DFT results

Co2AgCu3 [Pm, no. 6] | revPBE (remark: doubtful: it includes the strain energy of another functional's geometry) | E_f: 0.2 eV/atom
Mg2CdCaTe4 [Cm, no. 8] | r2SCAN meta-GGA | E_f: -1.1 eV/atom
ordered CuCl0.5I0.5 [P3m1, no. 156] | PET-MAD-S 1.6 (machine-learned potential) | E_f: -0.4 eV/atom
GaTaSe4 [P2/m, no. 10] | revPBE (remark: doubtful: it includes the strain energy of another functional's geometry) | E_f: -0.5 eV/atom
CoCu3 [Pmmm] | SevenNet-l3i5 (machine-learned potential) | E_f: 0.1 eV/atom
Cu2ZnPbS4 [I-42m, no. 121] | DFT-LDA | E_f: -0.5 eV/atom
RuCoPtSi6 [P3m1] | PET-OMat-S (machine-learned potential) | E_f: -0.4 eV/atom
Ti6IrAu [Pm-3, no. 200] | DFT-LDA (remark: doubtful: it includes the strain energy of another functional's geometry) | E_f: -0.5 eV/atom
WMoP3Sb [Cm] | PET-MAD-S 1.6 (machine-learned potential) | E_f: -0.2 eV/atom
Y3LaO6 [R3] | MACE-MPA-0 (machine-learned potential) | E_f: -3.6 eV/atom
Ba2CuSe3 [P-6] | DFT (PBE) | E_f: -1.0 eV/atom
Sn7C [P3m1, no. 156] | r2SCAN meta-GGA | E_f: 0.5 eV/atom
CoPdSi2 [Pmc21, no. 26] | DFT (PBE) | E_f: -0.5 eV/atom
Ni3Ag3Sn2 [Pm, no. 6] | DFT (PBE) | E_f: 0.0 eV/atom
Rb4CuBiBr3 [P-6m2, no. 187] | PET-OMat-S (machine-learned potential) | E_f: -1.0 eV/atom
Mo4SSeTe6 [Pm] | rev-vdW-DF2 | E_f: -0.4 eV/atom
MoCo2 [Fd-3m] | DFT (PBEsol) (remark: doubtful: it includes the strain energy of another functional's geometry) | E_f: 0.0 eV/atom
SnSi4C3Ge2 [R3m, no. 160] | r2SCAN meta-GGA (remark: doubtful: it includes the strain energy of another functional's geometry) | E_f: 0.3 eV/atom
CsYAg8 [C2/m, no. 12] | PET-OMat-S (machine-learned potential) | E_f: 0.0 eV/atom
Al2Mo [Fm-3m, no. 225] | PET-OMat-S (machine-learned potential) | E_f: 0.4 eV/atom
TiWO5 [Pmn21, no. 31] | rSCAN (remark: doubtful: it includes the strain energy of another functional's geometry) | E_f: -2.7 eV/atom
rhombohedral Ba2BiTaO6 | DFT-LDA (remark: doubtful: it includes the strain energy of another functional's geometry) | E_f: -2.9 eV/atom
ordered Mo0.25W0.75Te2 [Imm2, no. 44] | rev-vdW-DF2 | E_f: -0.1 eV/atom
cubic Laves phase yttrium dialuminide | PET-OMAD-S (machine-learned potential) | E_f: -0.5 eV/atom; vs observed: formation enthalpy -160.4 kJ/mol (Calvet calorimetry)